Task: estimate the r²SCAN+U result for rock-salt MnO in Fm-3m.
Answer: formation energy -1.96 eV atom⁻¹
Measurements on MnO (Fm-3m) find a formation enthalpy of -385.2 kJ/mol (powder, tabulated thermochemical value).

Task: estimate the DFT (r2SCAN) result for Cs4Pb3P4S15 in P1.
Answer: average volume per atom 30.5 Å3/atom